1. 1T-SiTe2: DFT (LDA) mean atomic volume 25.9 Å3/atom
2. tetragonal TaNb3Se2 (space group P4mm): rVV10 mean atomic volume 19.8 Å3/atom
3. NbPd2Al (space group P4/mmm): DFT-PBEsol mean atomic volume 14.8 Å3/atom
4. trigonal MgZn5Te6 (space group P3m1): DFT-r2SCAN mean atomic volume 29.4 Å3/atom
5. trigonal Mo3SSe5 (space group P3m1): rVV10 mean atomic volume 20.7 Å3/atom
6. tetragonal W3B2 (space group P4/mbm): r²SCAN+SOC mean atomic volume 11.5 Å3/atom
7. monoclinic CuCl3 (space group C2/m): r²SCAN+D3(BJ) mean atomic volume 21.7 Å3/atom
8. tetragonal BeZn3Te4 (space group I-42m), +1% (001) biaxial strain: PET-OMAD-S+D3(BJ) (machine-learned potential) mean atomic volume 25.6 Å3/atom
9. orthorhombic KRbO2 (space group Imm2): DFT-PBEsol mean atomic volume 20.3 Å3/atom
10. triclinic Ba2Y2Zn3Ag5 (space group P1): SG4 (remark: doubtful: it relaxed to a cell whose proportions differ from the given one's by over 8%) mean atomic volume 23.1 Å3/atom
11. α-GeSe (space group Pnma): DFT (LDA) mean atomic volume 21.8 Å3/atom [measured: volume 22.91 Å³/atom (diffraction)]
12. ScAu2AgGa2 (space group P-3m1): DFT-PBEsol mean atomic volume 17.2 Å3/atom
13. trigonal In4P3As (space group P3m1), +2.4% axial strain in the [0001] direction: DFT-r2SCAN mean atomic volume 26.8 Å3/atom
14. tetragonal CaLa2YRu (space group P4/mmm): DFT-r2SCAN mean atomic volume 34.9 Å3/atom
15. rhombohedral ZnCN2 (space group R-3m): DFT (LDA) mean atomic volume 10.1 Å3/atom [measured: ZnCN2 (I-42d): volume 13.16 Å³/atom (293 K, diffraction)]
16. tetragonal HfTiZnIn (space group P4mm): HSE03 mean atomic volume 18.6 Å3/atom
17. trigonal SiSe2 (space group P-3m1): SevenNet-0+D3(BJ) (machine-learned potential) mean atomic volume 21.8 Å3/atom [measured: SiSe2 (Ibam): volume 28.28 Å³/atom (diffraction)]
18. rhombohedral GaAlN2 (space group R3m): DFT-PBEsol mean atomic volume 10.9 Å3/atom
19. rhombohedral GaAl3P2As2 (space group R3m): DFT-HSE06 mean atomic volume 21.7 Å3/atom
20. orthorhombic Ca3BrCl5 (space group Amm2): optB88-vdW mean atomic volume 24.3 Å3/atom
21. pyrite-type RuS2 (space group Pa-3), under 3 GPa pressure: DFT-PBEsol mean atomic volume 14.3 Å3/atom [measured: RuS2 (Pa-3) at ambient pressure: volume 14.72 Å³/atom (diffraction)]
22. ZrTi2Ni3Si3 (space group P3m1), +1.5% biaxial strain in the (0001) plane: DFT (LDA) mean atomic volume 14.6 Å3/atom
23. rhombohedral H4SnNCl3 (space group R3), under 3 GPa pressure: r²SCAN+D3(BJ) mean atomic volume 16.9 Å3/atom
24. TaNbW6 (space group P4/mmm): DFT-PBEsol mean atomic volume 16.0 Å3/atom
25. tetragonal Y3CoZn2 (space group P4/mmm): PET-OMat-S (machine-learned potential) mean atomic volume 21.5 Å3/atom
26. trigonal ZnAgCl3 (space group P-31m): DFT-r2SCAN mean atomic volume 22.5 Å3/atom
27. tetragonal InAlP2 (space group P-4m2): DFT (LDA) mean atomic volume 22.2 Å3/atom
28. rhombohedral InGaP2 (space group R3m): PET-OMat-S (machine-learned potential) mean atomic volume 23.6 Å3/atom
29. tetragonal Au4ZrS4 (space group I-42m): PET-OMAD-S+D3(BJ) (machine-learned potential) mean atomic volume 20.8 Å3/atom
30. tetragonal CdSiN2 (space group I-42d), under 5 GPa pressure: DFT-PBEsol mean atomic volume 11.5 Å3/atom
31. hexagonal NaLuO2 (space group P6_3/mmc), -1% axial strain in the [1-100] direction: r²SCAN+rVV10 mean atomic volume 13.0 Å3/atom
32. rhombohedral CaAgSCl (space group R3m): r²SCAN+rVV10 mean atomic volume 23.8 Å3/atom